Calculated properties

Ba2Sr3Cr5O15 (P4mm, #99); PBE+U; maximum site-projected spin moment: 2.360 Bohr magnetons
inverse Heusler Mn2CoAl (F-43m); PBE0 (remark: doubtful); maximum site-projected spin moment: 3.718 Bohr magnetons
LaNdO3 (P3m1, #156), (0001)-plane biaxial strain: -1.6%; DFT (LDA); maximum site-projected spin moment: 2.798 Bohr magnetons; energy relative to the unstrained structure: 6.563 meV atom⁻¹; avg. in-plane stress (+ = tension): -4.382 GPa
Li2CoCl4 (Cmmm); DFT-PBEsol; maximum site-projected spin moment: 2.463 Bohr magnetons [lab value: ordered moment 2.1 μB (for Co, 1.5 K, zero-field neutron powder diffraction)]